Within PBEsol+DMFT, Nb3 S4 Se4 Ti1 [P3m1] is found to have a maximum long-time d-shell magnetic moment in the paramagnetic phase of 0.281 Bohr magnetons, a largest instantaneous d-shell moment m_inst of 1.703 Bohr magnetons and a quasiparticle mass renormalization of 1.185. Within DFT (LDA), HfAlN [P4/nmm] is found to have a volume of 13.0 Å³ per atom. ZrSnTe4 [Cmc21] was studied in r²SCAN+rVV10, where its cell length a equals 4.080 angstrom, its lattice constant b equals 16.48 angstrom, its c-axis lattice parameter equals 11.47 angstrom, its D_calc equals 6.202 g cm⁻³ and its mean nearest-neighbour distance equals 2.836 angstrom. Be1 Sn2 Te4 Zn1 [C2/m] ((001) biaxial strain, ε = -2%) was studied in DFT-PBEsol, where its calculated bandgap energy equals 0.00 eV. Within DFT-r2SCAN, F4 La2 Sr1 Te2 [I4/mmm] is found to have a harmonic average of the effective mass of holes over crystal directions of 0.466 m0, a polycrystalline shear modulus in the Voigt-Reuss-Hill approximation of 38.75 GPa, a Young's modulus E in the Hill approximation of 98.31 GPa, an elastic stiffness c11 of 125.4 GPa and an elastic stiffness c12 of 50.90 GPa. Within DFT-r2SCAN, Al5 As1 Ga1 P5 [P3m1] is found to have an E_form of -0.69 eV/atom. PdPt2AsTe [P21/m] was studied in DFT-r2SCAN, where its cell length a equals 6.438 angstrom, its lattice constant b equals 3.814 angstrom, its c-axis lattice parameter equals 7.876 angstrom, its D_calc equals 12.01 g cm⁻³, its mean nearest-neighbour distance equals 2.456 angstrom and its conventional unit-cell parameter β equals 90.60 deg. Within GW (G0W0 from r²SCAN), ordered GeSe0.25Te0.75 [Cm] is found to have a calculated bandgap energy of 0.62 eV. Ir1 O8 Ti2 W1 [Cmm2] (-1.5% uniaxial strain parallel to [001]) was studied in DFT-r2SCAN, where its first-shell Ti bond distance (max.) equals 2.054 angstrom and its average lateral strain equals 0.497 %. Within B3PW91, Be1 Cd4 S5 [I-4] ((001) biaxial strain, ε = +2.25%) is found to have a calculated bandgap energy of 2.77 eV. cubic perovskite SrFeO3 [Pm-3m] (+2% biaxial strain in the (111) plane) was studied in DFT-r2SCAN (remark: doubtful), where its E_strained − E_unstrained equals 9.223 meV atom⁻¹. ordered NaZnSb0.5As0.5 [P-4m2] was studied in DFT-HSE06, where its calculated bandgap energy equals 0.54 eV. GaS [R-3m] was studied in HSE06+D3, where its conduction-band effective mass equals 0.52 m0. Within DFT-r2SCAN, Ce1 Cu1 Hf2 N4 [Cmcm] ((001) biaxial strain, ε = +0.8%) is found to have a volume of 12.4 Å³ per atom. Sc6GeTe3Se2 [C2/m] was studied in DFT-PBEsol, where its bulk modulus B_0 equals 77 GPa. Within DFT-HSE06, As1 Pd5 [C2/m] is found to have a volume of 15.0 Å³ per atom. As measured, As1 Pd5 (C2) has a volume of 14.81 Å³/atom (diffraction).